Calculated properties

Formula & Space group & Case & Theory & Remark & Result & expt. \\
\hline
hexagonal potassium palladium arsenide KPd3As4 & P6/mmm, hexagonal & - & r²SCAN & - & volume 26 Å³ per atom & - \\
orthorhombic AgH2F3 & Immm, orthorhombic & - & r2SCAN+D4 & or more & hole mass in the heaviest direction 50 mₑ & - \\
Ba2GaSbO6 & Fm-3m & - & r²SCAN & - & density 7.13 g/cm³; energy above competing phases -16 meV/atom; cohesive energy 5.07 eV/atom & - \\
orthorhombic titanium ruthenium copper antimonide Ti3Ru2CuSb3 & Imm2, orthorhombic & temperature: 300 & Boltzmann equation in r2SCAN & - & mean lattice thermal conductivity in r2SCAN at 300 K 11.93 W/(m K) & - \\
Nb2CAs MAX phase & - & - & r²SCAN & - & phonon-limited resistivity at 300 K along the best direction in r2SCAN 14.88 μΩ cm & - \\
monoclinic Li4(BH4)Cl3 & Cc, monoclinic & - & PBEsol & - & volume 14 Å³ per atom & - \\
cubic gadolinium magnesium iron hydride GdMgFeH6 & F-43m, cubic & - & r²SCAN & - & density 5.33 g/cm³; energy above competing phases 65 meV/atom; cohesive energy 3.11 eV/atom; states at Fermi level 0.11 per eV per atom & - \\
chalcopyrite AgAlTe2 & - & - & r2SCAN+rVV10 & - & density 5.35 g/cm³; energy above competing phases -32 meV/atom; cohesive energy 3.38 eV/atom & - \\
tetragonal Zr-Tc-Ag compound Zr2TcAg & P4/mmm, tetragonal & - & PBEsol with the coupling to phonons & - & Sommerfeld coefficient γ 13.86 mJ/(mol K²) & - \\
rhombohedral titanium gallium carbide Ti5Ga2C3 & R-3m, rhombohedral & - & r²SCAN & - & density 5.32 g/cm³; energy above competing phases 0 meV/atom; cohesive energy 6.09 eV/atom; states at Fermi level 0.29 per eV per atom & - \\
TaW4 & I4/m & - & r²SCAN & - & formation energy -0.1 eV per atom & - \\
hexagonal yttrium nickel boride YNi4B & P6/mmm, hexagonal & - & r2SCAN+rVV10 & - & net magnetic moment 0.0 μB per atom & - \\
orthorhombic Ga2Se3 & - & - & HSE06 & - & volume 26 Å³ per atom & Ga2Se3 (Cc): volume 24.56 Å³/atom (diffraction) \\
tetragonal thallium palladium chloride Tl2PdCl4 & P4/mmm, tetragonal & - & HSE06 & - & theoretical least direct gap 2.84 eV & - \\
rhombohedral CsSbF6 & R-3, rhombohedral & - & the Bethe-Salpeter equation (on r2SCAN's bands) & - & total oscillator strength of the first bright exciton 2.14 per nm³; height of the lowest singlet exciton above the lowest triplet 376.0 meV; best-polarised oscillator strength of the first bright exciton 3.2 per nm³; binding energy of the lowest singlet exciton by the Bethe-Salpeter equation 3.341 eV; height of the first bright exciton above the lowest singlet 857 meV & - \\
monoclinic Tl3SCl & C2/m, monoclinic & - & vdW-DF3-opt2 & - & net magnetic moment 0.0 μB per atom & - \\